Task: estimate the r2SCAN meta-GGA result for Ti<sub>3</sub>Ta<sub>2</sub>B<sub>6</sub> (titanium tantalum boride) (space group Cmmm, No. 65).
Answer: colour CIELAB (L*) 76, colour CIELAB (a*) 2, colour CIELAB (b*) 4 and colour CIELAB (C*) 5

Task: estimate the r2SCAN meta-GGA result for CuNbO<sub>3</sub> (copper niobium oxide) (space group Pnma, No. 62).
Answer: volume 11.2 Å³ per atom
Experimentally, CuNbO3 (C2/m) has a volume of 13.54 Å³/atom (diffraction).

Q: What does r2SCAN meta-GGA give for the Mn-Au compound MnAu<sub>3</sub> (space group P4/mmm, No. 123)?
A: The mean Bader charge (Mn) is 1.07 e and the mean Bader charge (Au) is -0.36 e.

Task: estimate the r²SCAN+rVV10 result for KYSiSe<sub>4</sub> (space group P2<sub>1</sub>, No. 4).
Answer: mean Bader basin volume (K) 22.0 Å³, mean Bader basin volume (Y) 15.5 Å³, mean Bader basin volume (Si) 7.7 Å³ and mean Bader basin volume (Se) 36.7 Å³